DFT results

| crystal | symmetry | system | theory | remark | result | measured |
|---|---|---|---|---|---|---|
| rhombohedral bismuth ferrite (BiFeO$_3$) | R3m | - | DFT (PBEsol) | - | DOS within ~0.2 eV of E$_F$ 0.548 states/eV per atom; spin polarization near E$_F$ -58.56 %; maximum atom-resolved spin moment 2.842 μ_B | BiFeO3 (R3c): ordered moment = 3.8 μB (for Fe, approximate) |
| hexagonal tantalum diboride (TaB$_2$) | P6$_3$/mmc | - | DFT (r2SCAN) | - | crystal density 11.49 g/cm³; mean nearest-neighbour (NN) spacing 1.955 angstrom; lattice parameter a 3.045 angstrom; length of lattice vector c 14.59 angstrom; mean bond length between the Ta site and its 10 nearest neighbours 2.414 angstrom | TaB2 (P6/mmm): density = 12.38 g/cm³ |
| SrMn2O4 | C2/c | +1.5% uniaxial strain along [100], other dimensions held | DFT (PBE) | doubtful | direction-averaged hole mass m$_h$ (harmonic mean) 2.390 m_e | - |
| NaBiHf2O6 | I-42m | - | DFT (PBEsol) | - | volume per atom 13.0 A^3/atom | - |
| orthorhombic Pb$_3$SnSe$_2$Te$_2$ | Pmmm | - | DFT (PBE) | doubtful: it includes the strain energy of another functional's geometry | ΔH$_f$ -0.46 eV atom⁻¹ | - |
| cubic LuYOsCu | F$\bar{4}$3m | with the lattice vectors of LuYOsAg | PBEsol+SOC | - | DOS within ~0.2 eV of E$_F$ 0.580 states/eV per atom; average Fermi velocity 5.090 10⁵ m/s | - |
| trigonal GaAl$_2$AsSb$_2$ | P3m1 | - | PET-OMat-S (machine-learned potential) | - | ΔH$_f$ -0.22 eV atom⁻¹ | - |
| rhombohedral ordered LiTa$_{0.5}$Nb$_{0.5}$O$_3$ | R3 | applied [0001]–[1$\bar{1}$00] shear of +1.2% | DFT (PBE) | doubtful | electron band mass 3.06 m_e | - |
| W4CoAl7 | Imm2 | - | EAM (force field) | doubtful: it relaxed to a cell whose proportions differ from the given one's by over 8% | softest optical mode frequency at q = 0 (negative if unstable) 44.39 cm^-1 | - |
| TiVCN | P4/mmm | - | PET-MAD-S 1.6 (machine-learned potential) | - | single-crystal elastic constant C44 111.5 GPa; Poisson's ratio ν$_H$ in the Hill approximation 0.250; polycrystalline longitudinal sound velocity 8.960 km/s; polycrystalline shear wave velocity 5.171 km/s; Debye temperature from elastic wave velocities 812.2 K | - |
| tetragonal SrPd$_2$As$_2$ | P4/nmm | - | PET-OMat-S (machine-learned potential) | - | volume per atom 20.5 A^3/atom | - |
| orthorhombic SrPbZr$_2$O$_6$ | Pmm2 | with the lattice vectors of BaPbZr$_2$O$_6$ | HSE06@PBE | - | calculated VBM–CBM gap 4.78 eV | - |
| trigonal GeBi$_4$Te$_7$ | P$\bar{3}$m1 | biaxially strained by +1% in the (0001) plane | DFT (LDA) | doubtful: the gap is so narrow that the bands may be inverted | electron band mass 0.11 m_e | GeBi4Te7 (P-3m1): electron mass = 0.27 m_e (conductivity mass, strongly degenerate n-type, reflectivity) |
| monoclinic Mg$_5$Zn$_2$O$_7$ | C2/m | - | DFT (r2SCAN) | - | direction-averaged hole mass m$_h$ (harmonic mean) 2.086 m_e | - |
| rhombohedral ordered Sn$_{0.5}$Ge$_{0.5}$S$_{0.25}$Se$_{0.75}$ | R$\bar{3}$m | biaxially strained by +1.6% in the (0001) plane | DFT (PBEsol) | - | calculated VBM–CBM gap 0.00 eV | - |
| hexagonal MoCrTe$_4$ | P$\bar{6}$m2 | applied [11$\bar{2}$0]–[1$\bar{1}$00] shear of +0.75% | rev-vdW-DF2 | - | mean nearest-neighbour (NN) spacing 2.708 angstrom; shortest Cr–neighbor distance in the first coordination shell 2.678 angstrom; longest Cr bond length in the first coordination shell 2.682 angstrom | - |
| monoclinic ordered In$_{0.25}$Ga$_{0.25}$Al$_{0.5}$As$_{0.25}$P$_{0.5}$Sb$_{0.25}$ | Pm | applied [001]–[010] shear of +0.75% | DFT (PBEsol) | - | elastic strain energy 0.119 meV per atom; shear component of the stress tensor 0.210 GPa | - |
| bcc Fe | Im-3m | - | DFT (PBEsol) | - | volume per atom 10.8 A^3/atom | volume = 11.64 Å³/atom (10 K, diffraction) |
| tetragonal ordered Ca$_{0.5}$Sr$_{0.5}$SnO$_3$ | P4/mmm | - | DFT (PBEsol) | - | ΔH$_f$ -2.27 eV atom⁻¹ | - |
| K2TaSbO6 | Fm-3m | - | PET-OMAD-S (machine-learned potential) | - | G$_H$ 114.8 GPa; VRH Young's modulus 282.3 GPa; single-crystal elastic constant C11 379.6 GPa; single-crystal elastic constant C12 70.54 GPa; single-crystal elastic constant C44 94.00 GPa; Poisson's ratio ν$_H$ in the Hill approximation 0.229 | - |
| cubic manganese disulfide (MnS$_2$) | Fd$\bar{3}$m | - | DFT (r2SCAN) | doubtful: it includes the strain energy of another functional's geometry | ΔH$_f$ -0.77 eV atom⁻¹ | MnS2 (Pa-3): formation enthalpy = -224 kJ/mol (298 K) |
| hexagonal Ge$_3$C | P$\bar{6}$m2 | - | DFT (PBEsol) | - | ΔH$_f$ 0.58 eV atom⁻¹ | - |
| tetragonal InBiOTe | P4/nmm | - | SevenNet-l3i5 (machine-learned potential) | - | ΔH$_f$ -0.54 eV atom⁻¹ | - |
| cubic Mn$_3$AsC | Pm$\bar{3}$m | - | DFT (PBE) | not the ground state | volume per atom 11.0 A^3/atom | - |